First-principles data

- monoclinic ordered PtGe0.25Si0.75 (Pm), -1.5% uniaxial strain along [010]: PBEsol longest Ge bond length in the first coordination shell 2.896 Å, average transverse strain 0.589 %
- RbNaHI (P4mm), +2% uniaxial strain along [001], other dimensions held: SevenNet-0 (machine-learned potential) elastic strain energy 0.799 meV/atom, uniaxial normal stress (compression negative) 0.351 GPa
- FeTi2Te3Se (Cm): PET-OMat-S (machine-learned potential) volume 22 Å³/atom
- Li2TaNbP2F2 (P-6m2): PBEsol ΔHf -1.1 eV atom⁻¹
- In8SSe5Te2, 2D sheet, -3% uniaxial strain in its plane, at right angles to a shortest lattice vector: HSE06@PBE computed band gap Eg 2.4 eV
- titanium(II) bromide, 2D sheet, on the lattice of ZrBr2: WC (remark: doubtful: the gap is so narrow that the bands may be inverted) CBM effective mass 1.96 mₑ
- tetragonal GeHfO4 (P-421m): PBEsol CBM effective mass 0.42 mₑ
- inverse perovskite barium lithium hydride: vdW-DF-cx ΔHf -0.7 eV atom⁻¹
- In2Ga3As5 (R3m), +1.5% biaxial strain in the (0001) plane: PBEsol computed band gap Eg 0.0 eV [lab value: Ga0.6In0.4As (alloy, F-43m): band gap 0.9 eV (polycrystal, direct, n-type, extrapolated to 0 K, optical absorption)]
- Zn3SiO5 (P4/nmm), +1% biaxial strain in the (001) plane: PBE elastic strain energy 1.144 meV/atom, mean in-plane stress (negative in compression) 1.853 GPa
- trigonal C2NbSi (P3m1), +0.8% biaxial strain in the (0001) plane: PET-OMat-S (machine-learned potential) volume 13 Å³/atom
- tetragonal S4SnZn3 (P4/mmm): PET-OMat-S (machine-learned potential) (remark: without LO-TO splitting) highest optical phonon frequency at Γ 282 cm-1
- CuSn4 (Ccce), +2% biaxial strain in the (001) plane: RPBE computed band gap Eg 0.0 eV
- trigonal strontium cerium oxide (P3m1): PBEsol+U harmonic average of the effective mass of holes over crystal directions 3.036 mₑ, Hill shear modulus 37.01 GPa, E_VRH 100.1 GPa, elastic stiffness c11 197.7 GPa, elastic stiffness c12 131.8 GPa
- tausonite (strontium titanium trioxide), +1.5% uniaxial strain along [111]: r2SCAN computed direct band gap 2.498 eV [lab value: unstrained SrTiO3 (cubic perovskite, Pm-3m): smallest direct gap 3.75 eV]
- rhombohedral CoNiSi2V2 (R3m): LDA average DOS within approximately ±0.2 eV of the Fermi level 1.066 states/eV per atom, largest single-site spin moment (m_max) 0.000 μB
- Li2PbTiO4 (I-4m2): PBE harmonic average of the effective mass of holes over crystal directions 0.713 mₑ
- AuAlAsCl (R3m): PBE (remark: without LO-TO splitting) highest optical phonon frequency at Γ 373 cm-1
- trigonal Hg2STe2Zn (P3m1), on the lattice of CdHg2STe2: r2SCANh (remark: doubtful: the run may have ended in a false, metastable or unconverged electronic or spin state) computed direct band gap 0.243 eV
- PbSn4Se5 (I4/mmm), -1.6% biaxial strain in the (001) plane: PET-MAD-S 1.6 (machine-learned potential) elastic strain energy 6.078 meV/atom, mean in-plane stress (negative in compression) -2.288 GPa
- In2PSb (R3m): PBE volume 31 Å³/atom
- 2H-tungsten(IV) selenide, +2% biaxial strain in the (0001) plane: LDA (remark: without LO-TO splitting) highest optical phonon frequency at Γ 305 cm-1 [lab value: unstrained WSe2 (P63/mmc): highest zone-centre phonon 310 cm⁻¹ (resonant Raman scattering)]
- hexagonal AlInO2Sn4 (P-6m2): PBEsol N(EF) 0.424 states/eV per atom
- hexagonal ordered Na0.5Li0.5Se (P63/mmc): r2SCAN computed band gap Eg 0.8 eV